Computed values

1. empressite (AgTe), on the r2SCAN+rVV10 structure: G0W0 and the Wannier-Mott model, for the lowest exciton, which may be dark or indirect (remark: with the binding by the Wannier–Mott model) calculated E_g,opt 0.76 eV [lab value: band gap 0.73 eV (orthorhombic)]
2. Ta2NiS5 [Cmcm]: OFR2 E_form -1.0 eV atom⁻¹
3. MoF₅ [C2/m, No. 12]: rVV10 volume per atom 14 Å^3/atom [lab value: volume 14.65 Å³/atom (diffraction)]
4. CaTi2O4-type MgCr₂O₄: PBE+U (remark: in its own antiferromagnetic order) total magnetic moment per atom 0.0 μB/atom
5. wurtzite CdS [P63mc]: GGA-PBE (remark: the highest polar mode's) TO(Γ) frequency 220 cm-1 [lab value: zone-centre TO phonon 228 cm⁻¹ (wurtzite, A1 (E parallel to c))]
6. alpha-MoSi2 [I4/mmm]: GGA-PBE aggregate shear modulus 180 GPa, Young's modulus (isotropic average) 418 GPa, isotropic Poisson's ratio 0.161, C11 394 GPa, C12 112 GPa, C13 88.5 GPa [lab value: shear modulus 164.8 GPa (tetragonal, about 95% dense, 5.991 g/cc), Young's modulus 440 GPa (at room temperature), Poisson's ratio 0.15 (single crystal, ultrasonic pulse echo at room temperature), C11 417 GPa, C12 115 GPa (C11b, single crystal, 0 K values), C13 87.5 GPa (C11b, single crystal, 0 K values)]
7. tetragonal ADA (NH₆AsO₄): HSE calculated direct band gap 6.43 eV
8. NaSc(SeO₃)₂ [Pnma, No. 62]: HSE06+D3 cell parameter a 12.594 angstrom, unit-cell edge length b 5.454 angstrom, unit-cell edge length c 8.067 angstrom [lab value: a = 12.807, b = 5.465, c = 8.141 Å (298 K, diffraction, on the paper's own axes)]
9. Ni₂TiIn [Fm-3m, No. 225]: revPBE+D3 E_form -0.4 eV atom⁻¹ [lab value: formation enthalpy -114 kJ/mol (298 K, direct reaction calorimetry)]
10. B20 CoSi: GGA-PBEsol volume per atom 11 Å^3/atom
11. portlandite Ca(OH)₂: SCAN E_form -2.0 eV atom⁻¹ [lab value: formation enthalpy -235.5 kcal/mol (CdI2 type, 298 K)]
12. rock-salt SrSe: OFR2 aggregate shear modulus 30.5 GPa, Young's modulus (isotropic average) 75.3 GPa, isotropic Poisson's ratio 0.237, C11 110 GPa, C12 16.4 GPa, C13 16.4 GPa